Zn2OSe (space group I-42d, No. 122); DFT-r2SCAN; lowest Γ-point phonon frequency excluding acoustic modes (imaginary reported as negative): 86.20 cm^-1
PtPb2 (space group Fm-3m, No. 225); SOGGA (remark: without LO-TO splitting); highest Γ-point phonon frequency: 107 cm^-1
1T-NbTe2, +2.25% uniaxial strain along [11-20]; HSE06+D3(BJ); V/N: 24.2 Å3/atom; vs experiment: unstrained NbTe2 (C2/m): volume = 26.20 Å³/atom (diffraction)
La5C (space group R-3m, No. 166); PET-OMAD-S (machine-learned potential); lowest Γ-point phonon frequency excluding acoustic modes (imaginary reported as negative): -51.69 cm^-1